compound, space group, case, theory, remark, ionization energy [eV], experiment
tetragonal germanium disulphide(110), "I-42d, No. 122", 7.9 Å thin film, r²SCAN, -, 6.9, -
zinc blende gallium mononitride(110), -, 8.0 Å thin film, r²SCAN, -, 6.0, GaN (P63mc): ionisation energy 7.5 eV (p-type; sum of electron affinity and band gap)
rutile titanium(IV) oxide(100), -, 9.2 Å thin film, r2SCAN+rVV10, -, 8.0, TiO2 (P42/mnm): ionisation energy 8.2 eV ((110) face)
high-temperature clinoenstatite (MgSiO3), C2/c, "(001) surface, 4.9 Å film", PBE+D3, -, 5.8, -
Janus PtSSe, -, "atomically thin sheet, 2L", LDA, doubtful, 4.9, -
InGaSeTe, "R3m, No. 160", "atomically thin sheet, 3L", GGA-PBEsol, doubtful, 5.6, -
monoclinic zinc tungsten oxide(001), -, 10.0 Å thin film, vdW-DF, -, 7.6, -
HfSnO4(001), "P2/c, No. 13", 10.6 Å thin film, HSE06@PBE, -, 7.3, -
rhombohedral chromic bromide, -, "atomically thin sheet, 1 monolayer", HSEsol, -, 7.5, -
AlN, F-43m, "(110) surface, 18.6 Å film", r2SCAN+rVV10, -, 5.9, "AlN (P63mc): ionisation energy 9.5 eV (air-exposed epitaxial film, unchanged after sputter and anneal, synchrotron ARUPS)"
rutile tin(IV) oxide(100), -, 7.2 Å thin film, HSE06, -, 9.1, SnO2 (P42/mnm): ionisation energy 8.6 eV
Ga2AlP3, P3m1, "(11-20) surface, 5.8 Å film", WC, -, 5.4, -